{"compound": "tetragonal FeRuCo3Ni3", "space_group": "P-4m2", "system": "m/n superlattice, m = 1, n = 1", "method": "PET-OMat-S (machine-learned potential)", "elastic constant C44 [GPa]": 129.8, "highest zone-centre vibration of the computed cell [cm⁻¹]": 260.1}
{"compound": "CeCu2SiGe", "space_group": "I4mm", "method": "PBEsol", "volume [Å³/atom]": 16}
{"compound": "NbN", "space_group": "I41md", "method": "PBEsol", "volume [Å³/atom]": 11, "lab value": "NbN (Fm-3m): volume = 10.47 Å³/atom (diffraction)"}
{"compound": "Mo2Co3Pt3", "space_group": "P-4m2", "method": "EAM (force field)", "elastic constant C44 [GPa]": 100.5, "highest zone-centre vibration of the computed cell [cm⁻¹]": 237.1}
{"compound": "VTeSe", "system": "two-dimensional crystal, parallel-stacked bilayer, Se on top of Te", "method": "PBE+D3(BJ)", "calculated band gap [eV]": 0.0}
{"compound": "tetragonal LiBiTe2", "space_group": "I4_1/amd", "method": "HSE06@PBE", "calculated band gap [eV]": 0.6}
{"compound": "orthorhombic FeCoPtNi", "space_group": "Pmmm", "method": "BLYP", "volume [Å³/atom]": 13}
{"compound": "MgInNb6", "space_group": "P-4m2", "system": "2 + 2 superlattice", "method": "LAK", "remark": "doubtful: the average over energy may be far from the value at the Fermi level itself, and can even change the other way", "density of states within about 0.4 eV of the Fermi level [states/eV per atom]": 1.156}
{"compound": "SnO2", "system": "sheet, two layers, turned 180°, O over Sn", "method": "PBE+D3(BJ)", "remark": "doubtful", "ionization potential [eV]": 8.2}
{"compound": "CoPdNi2Ge2Si2", "space_group": "Pmm2", "system": "2 + 2 superlattice", "method": "r2SCAN", "mean distance from Pd to its 12 nearest neighbours [Å]": 2.735}
{"compound": "monoclinic SnPbGe2P2As2", "space_group": "Cm", "system": "m/n superlattice, m = 1, n = 1", "method": "PBEsol", "volume [Å³/atom]": 21}
{"compound": "WSSe", "system": "sheet, two layers, turned 180°, S over a hollow", "method": "SevenNet-0+D3(BJ) (machine-learned potential)", "binding energy of the two layers [J/m²]": 0.554}
{"compound": "defect chalcopyrite HgAl2S4", "method": "PBE", "electron effective mass [m_e]": 0.26}
{"compound": "orthorhombic SiS2", "method": "HSE06@PBE", "calculated band gap [eV]": 3.7}
{"compound": "trigonal Cd2MnNiO4", "space_group": "P3m1", "system": "m/n superlattice, m = 1, n = 1", "method": "MACE-MPA-0 (machine-learned potential)", "remark": "not the ground state", "elastic constant C44 [GPa]": 12.94}
{"compound": "rhombohedral In2B2N2SbAs", "space_group": "R3m", "system": "m/n superlattice, m = 1, n = 1", "method": "PET-OMat-S (machine-learned potential)", "volume [Å³/atom]": 16}